Simulation summary

KH (space group Fm-3m) | PET-OMAD-S (machine-learned potential) | V/N: 22 Å3/atom [experiment: volume = 23.15 Å³/atom (diffraction)]
ScInGa2O6 (space group R3) | SevenNet-0 (machine-learned potential) | V/N: 11 Å3/atom
ordered WSe1.25Te0.75 (space group Pm) | r2SCAN+D3(BJ) | V/N: 23 Å3/atom
GaIn2BBi4 (space group P3m1) | PET-OMat-S (machine-learned potential) | V/N: 34 Å3/atom
ordered ZnGa0.5Al1.5O4 (space group Cm) | PBEsol | V/N: 10 Å3/atom
ordered Ba0.5Sr0.5PtAs (space group P-3m1) | PBEsol | V/N: 24 Å3/atom
In2GaAs3 (space group I-4m2) | PET-OMat-S (machine-learned potential) | V/N: 28 Å3/atom
ScCuCr2S4 (space group P4/mmm), at 5 GPa | r2SCAN | V/N: 16 Å3/atom
Ni2InSb (space group Pmma), +2% axial strain in the [001] direction | PET-OMat-S (machine-learned potential) | V/N: 18 Å3/atom
Ga7Te10 (space group R32) | PBEsol | V/N: 31 Å3/atom [experiment: volume = 31.10 Å³/atom (diffraction)]
Ba2BiTaO6 (space group Pmm2), +3% axial strain in the [001] direction | PBE | V/N: 18 Å3/atom
Ga4N3Sb (space group Amm2) | SevenNet-l3i5 (machine-learned potential) | V/N: 16 Å3/atom
Ag5In4Sn (space group Cm), +1% equibiaxial strain in (010) | PBEsol | V/N: 21 Å3/atom
ordered Ge0.125Si0.875 (space group R3m) | PBEsol | V/N: 20 Å3/atom
MgCdS2 (space group R3m), -1% biaxial strain in the (0001) plane | PBEsol | V/N: 23 Å3/atom
Sm3Ni2Cd (space group Fd-3m) | PBE | V/N: 23 Å3/atom
pyrite-type SnO2, at 6 gigapascals | PBE | V/N: 11 Å3/atom [experiment: SnO2 (P42/mnm) at ambient pressure: volume = 11.92 Å³/atom (diffraction)]
RuCoSi4 (space group R-3m), at 8 gigapascals | SevenNet-l3i5 (machine-learned potential) (remark: doubtful: it relaxed to a cell whose proportions differ from the given one's by over 8%) | V/N: 13 Å3/atom
NaGdO2 (space group I4_1/amd), +3% equibiaxial strain in (001) | PET-OMat-S (machine-learned potential) | V/N: 15 Å3/atom [experiment: unstrained NaGdO2 (I41/amd): volume = 14.28 Å³/atom (diffraction)]
Pb3SnS4 (space group P4/mmm) | PBEsol | V/N: 25 Å3/atom
ordered SrTi0.5Hf0.5O3 (space group P4/mmm), at 1.5 gigapascals | optB88-vdW | V/N: 13 Å3/atom
cubic SrTiO3 (space group Pm-3m), -1% axial strain in the [001] direction | PET-OMat-S (machine-learned potential) | V/N: 12 Å3/atom [experiment: unstrained SrTiO3 (Pm-3m): volume = 11.91 Å³/atom (diffraction)]
ordered Sn0.75Ge0.25O2 (space group Immm) | MACE-MPA-0 (machine-learned potential) | V/N: 12 Å3/atom
TiSiO4 (space group P2), +3% equibiaxial strain in (100) | PBEsol | V/N: 17 Å3/atom